Computed values

crystal & space group & system & functional & remark & result & experiment \\
\hline
Al4GaPN4 & P1, No. 1 & - & LMBJ & - & me* 0.42 m0 & - \\
In3BiSb4O12 & P1 & - & r2SCAN meta-GGA & - & total (electronic + ionic) dielectric constant 13.6 & - \\
Ba2IrO4 & I4/mmm & -0.5% biaxial strain in the (110) plane & r2SCAN meta-GGA & - & V/N 15.2 Å³ per atom & - \\
Y4Se3OF4 & I4mm, No. 107 & - & r2SCAN meta-GGA & - & ε∞ (isotropic average) 5.072; static refractive index n(0) averaged over directions 2.252; signed birefringence (nε − nω) -0.263 & - \\
Li2SnS3 & Imm2 & - & DFT-LDA & - & V/N 21.0 Å³ per atom & Li2SnS3 (C2/c): volume 18.06 Å³/atom (296 K, diffraction) \\
KPS2 & P-3m1 & - & DFT (PBEsol) & - & minimum optical phonon frequency ω_min at the Γ point (imaginary modes negative) -116.2 1/cm; ε∞ (isotropic average) 12.20; lowest photon energy hν with α ≥ 10 μm⁻¹ 1.523 eV; optical reflectance for 589 nm light 49.64 %; index of refraction at 589 nm 5.076; imaginary part of the refractive index at 589 nm 1.844 & - \\
As2OSeS & P1, No. 1 & (010) in-plane biaxial strain of -1.6% & PET-MAD-S 1.6+D3(BJ) (machine-learned potential) & - & V/N 21.1 Å³ per atom & - \\
KYO2 & P63/mmc & - & HSE06 hybrid DFT & - & calculated minimum direct band gap 5.714 eV & - \\
L12 Mn3Ge & Pm-3m, No. 221 & uniaxially strained by +2.4% along [001] & HSE06 hybrid DFT & doubtful & energy relative to the unstrained structure 2.492 meV per atom; uniaxial stress (+ tensile, − compressive) 1.886 GPa & - \\
Sn2Be2PAs3 & C2, No. 5 & - & r2SCAN meta-GGA & - & formation enthalpy -0.27 eV per atom & - \\
TlZnCsF4 & I4mm, No. 107 & uniaxially strained by +1% along [001] & r2SCAN meta-GGA & - & energy relative to the unstrained structure 0.196 meV per atom; uniaxial stress (+ tensile, − compressive) 0.321 GPa & - \\
FeMnLa2O6 & R-3, No. 148 & - & DFT-LDA & - & magnetic moment per atom 0.70 μB/atom & - \\
Hf5Si & R32, No. 155 & - & OFR2 & - & DOS within ~0.2 eV of EF 0.635 states/eV per atom & - \\
HfIn4O8 & C2/m, No. 12 & - & r²SCAN+D3(BJ) & - & me* 0.29 m0 & - \\
Bi2Mg2RbCs & P4mm, No. 99 & - & HSE06 hybrid DFT & - & V/N 37.7 Å³ per atom & - \\
Ga2Zr & P6/mmm, No. 191 & sheared by +4.5% between the [0001] and [11-20] axes & DFT (PBEsol) & - & minimum optical phonon frequency ω_min at the Γ point (imaginary modes negative) 21.12 1/cm & - \\
AlW2C & P63/mmc, No. 194 & (10-10) in-plane biaxial strain of -0.75% & optB88-vdW & - & V/N 13.2 Å³ per atom & - \\
RuCs2ClBr5 & I4mm, No. 107 & - & HSE12s & - & largest local magnetic moment (spin contribution) 1.639 μ_B & - \\
Au3Pd & I4/mmm, No. 139 & - & PBEsol+DMFT & - & largest screened d-shell local moment in the paramagnetic phase 0.008 μ_B; maximum short-time (τ = 0) d-shell moment 0.622 μ_B; quasiparticle mass renormalisation 1.013 & - \\
Al2Ga2InSb5 & R3m, No. 160 & - & r2SCAN meta-GGA & - & a 4.408 Å; c 54.05 Å; mass per unit volume 5.022 g/cm³; avg. NN distance rNN 2.677 Å & - \\
GaZn2AuLa & I4mm, No. 107 & - & DFT (PBEsol) & - & V/N 19.7 Å³ per atom & - \\
MgZn2Ge3As6 & C2 & - & r²SCAN+SOC & - & DOS within ~0.4 eV of EF 0.086 states/eV per atom & - \\
Ga3InP4 & R3m, No. 160 & - & TPSS & doubtful: it includes the strain energy of another functional's geometry & formation enthalpy -0.33 eV per atom & - \\
Zr6N2O & P-31m, No. 162 & - & BLYP & doubtful: it includes the strain energy of another functional's geometry & formation enthalpy -1.46 eV per atom & - \\